{"compound": "CoTi2O2(PO4)2", "space_group": "P21/c", "method": "Boltzmann equation in the hybrid HSE06", "coherence fraction κ_C/κ_L at room temperature (HSE06, BTE) [%]": 12.60, "HSE06 mean relative line width of the phonon modes at room temperature from the Peierls-Boltzmann equation [%]": 1.79}
{"compound": "YRh2", "space_group": "Fd-3m", "system": "(211) surface", "method": "r2SCAN", "E_vac − E_F [eV]": 3.80}
{"compound": "CdBe4Te5", "space_group": "I-4", "system": "temperature: 300, mass of: Cd, mass: 24.3", "method": "Boltzmann equation in r2SCAN+rVV10, with Cd's mass set to 24.3", "coherence fraction κ_C/(κ_P + κ_C) at room temperature from r2SCAN BTE calculations with one element's mass modified [%]": 0.44, "Γ_4ph/Γ_total of heat-carrying phonons at room temperature (r2SCAN, BTE, mass of one element changed) [%]": 10.4, "mean free path Λ_50 at which the normalized cumulative κ_lat reaches 0.5 (r²SCAN BTE, one element's mass modified, T = 300 K) [nm]": 129.8, "a-axis lattice thermal conductivity κ_lat at room temperature with mass substitution on one element (r2SCAN, phonon BTE) [W m⁻¹ K⁻¹]": 22.78, "b-axis lattice thermal conductivity at room temperature (BTE, r2SCAN) with the atomic mass of one element changed [W m⁻¹ K⁻¹]": 22.78, "κ_L along c at room temperature (r2SCAN BTE, mass of one atomic species changed) [W m⁻¹ K⁻¹]": 22.29}
{"compound": "Er2Ti2O7", "space_group": "Fd-3m", "method": "r2SCAN", "volume per atom [Å³ per atom]": 11.5}
{"compound": "Ca3TmRh8", "space_group": "R3m", "method": "r2SCAN", "formation energy from the elements [eV/atom]": -0.55}
{"compound": "AuAgO₂", "space_group": "P2₁/c, monoclinic", "method": "r2SCAN", "volume per atom [Å³ per atom]": 14.5}
{"compound": "SrLi₂Br₄", "space_group": "Pnma, orthorhombic", "method": "r2SCAN+rVV10", "modulus of rigidity [GPa]": 15, "Young modulus [GPa]": 38}
{"compound": "SnRb₂As₂", "space_group": "Ibam, orthorhombic", "method": "HSE06", "calculated direct band gap [eV]": 1.87}
{"compound": "IrFe₆Si", "space_group": "P4/mmm, tetragonal", "method": "r2SCAN", "CIELAB a* − b*": -3.6}
{"compound": "chalcopyrite SnBeAs₂", "space_group": "I-42d, tetragonal", "method": "PBEsol, with HSE06's band energies", "electron mobility weighted by the density-of-states effective mass to the power 3/2 [cm²/(V s)]": 190, "hole weighted mobility μ_w (mobility × DOS mass^(3/2)) [cm²/(V s)]": 120, "in-plane hole mobility (ab plane of a tetragonal, trigonal or hexagonal crystal) [cm²/(V s)]": 810, "c-axis electron mobility (tetragonal, trigonal or hexagonal) [cm²/(V s)]": 82, "ambipolar mobility [cm²/(V s)]": 460}
{"compound": "MnPt6Cu", "space_group": "Fm-3m", "method": "r2SCAN", "formation energy from the elements [eV/atom]": -0.31}
{"compound": "BiSnLa", "space_group": "Cmcm, orthorhombic", "method": "the Boltzmann equation for a metal (r2SCAN, scaled by Ziman's formula, with PBEsol's spin-orbit correction)", "r2SCAN Ziman electron-phonon resistivity at 77 K, SOC-corrected where applicable [uOhm cm]": 7.84}
{"compound": "SmMn6Sn4Ge2", "space_group": "P6/mmm", "method": "r2SCAN", "density [g/cm3]": 7.73, "energy above the convex hull of competing phases [meV atom⁻¹]": 23, "N(E_F) [per eV per atom]": 0.56}
{"compound": "BaYCu10", "space_group": "Pmmm", "method": "r2SCAN", "r2SCAN square-wire resistivity ρ (w = 8 nm, T = 300 K, any SOC correction included) [uOhm cm]": 16.4, "electron transport relaxation time τ_tr at room temperature (Drude model, r2SCAN, incl. any SOC correction) [fs]": 12.4, "r2SCAN Ziman electron-phonon resistivity at 77 K, SOC-corrected where applicable [uOhm cm]": 3.32, "plasma frequency (r2SCAN, with any SOC correction) [eV]": 4.72, "d ln ρ_e-ph/dT at room temperature (r2SCAN, SOC-corrected where applicable) [% per K]": 0.351, "ratio of the largest to the smallest principal resistivity": 2.64}
{"compound": "Ga2AlN3", "space_group": "Imm2", "method": "Boltzmann equation in r2SCAN", "proportion of κ_L due to wave-like phonon tunnelling at room temperature (Boltzmann equation, r2SCAN) [%]": 0.00, "ratio of maximum to minimum directional lattice thermal conductivity at room temperature from the Boltzmann transport equation with the r2SCAN functional": 1.31, "r2SCAN BTE phonon thermal conductivity κ_ph in the direction of poorest heat conduction at room temperature [W m⁻¹ K⁻¹]": 113.78, "average frequency-normalised phonon broadening at room temperature at the r2SCAN level [%]": 0.3, "κ_l,avg at room temperature (r²SCAN) [W m⁻¹ K⁻¹]": 126.73}
{"compound": "Zr₂Sr₃O₇", "space_group": "I4/mmm, tetragonal", "method": "HSE06", "calculated energy band gap [eV]": 4.75}
{"compound": "rock-salt lead polonide(100) slab", "method": "r2SCAN", "ionization potential [eV]": 4.62}
{"compound": "V3Zn", "space_group": "Cmmm", "method": "r2SCAN", "remark": "the magnetic order is undecided", "maximum on-site magnetic moment [μ_B]": 0.56, "magnetization [T]": 0.00, "absolute spin polarisation at the Fermi level [%]": 0.00, "energy of the lowest non-ferromagnetic order relative to the ferromagnetic state [meV per magnetic atom]": -1}
{"compound": "GaInBeSe₄", "space_group": "I-4, tetragonal", "method": "r2SCAN+rVV10", "bulk modulus [GPa]": 47}
{"compound": "Ta₅Ge₃B", "space_group": "P6₃/mcm, hexagonal", "method": "r2SCAN", "width of the photon-energy interval showing hyperbolic behaviour [eV]": 0.00, "C*_ab": 4, "lightness in CIE L*a*b* colour space": 78.1, "CIELAB red–green component": 0.00, "b*": 4, "lowest principal plasma energy [eV]": 3.41}
{"compound": "Mg₃K₂SiP₄", "space_group": "Ibam, orthorhombic", "system": "temperature: 900, bands: hse06, carriers: holes, doping: 19", "method": "AMSET without the carriers' screening of phonons (r2SCAN's bands fitted to HSE06's, with spin-orbit coupling)", "hole mobility at 900 K (AMSET) [cm²/(V s)]": 3, "AMSET hole mobility along the second-best axis at 900 K [cm²/(V s)]": 3, "fraction of hole scattering due to polar phonons in the pure crystal at 900 K [%]": 97, "hole POP scattering rate at 900 K (undoped crystal) [per ps]": 637.1, "μ_h (p = 10¹⁹ cm⁻³, 900 K, AMSET) [cm²/(V s)]": 3, "AMSET electrical conductivity at 900 K for a hole concentration of 10¹⁹ cm⁻³ [S/cm]": 4}
{"compound": "Rh₃CaGe₇(11-26) slab", "space_group": "R-3c, rhombohedral", "method": "r2SCAN+rVV10", "E_surf [J/m^2]": 1.45}
{"compound": "V₄Ba₃O₁₃", "space_group": "C2/c, monoclinic", "method": "HSE06", "volume per atom [Å³ per atom]": 17.1, "experiment": "volume = 16.68 Å³/atom (diffraction)"}
{"compound": "InVNbC", "space_group": "P6₃mc, hexagonal", "system": "wavelength: 633, thickness: 10", "method": "PBEsol", "mean absorption cross section per unit volume of a small sphere in water at wavelengths from 400 to 700 nm [μm² per μm³]": 11.0, "mean absorption cross section per unit volume of a small sphere in water at wavelengths from 700 to 1350 nm [μm² per μm³]": 5.1, "⟨ε_2^inter⟩ (λ = 800–2500 nm)": 26.8}